Benchmark for C16H8Br6IS12 (P-1)

### Volume
| source | value | notes |
|---|---|---|
| r2SCAN+rVV10 | 16.88 Å³/atom | calculated |
| expt. | 17.43 Å³/atom | 293 K, diffraction |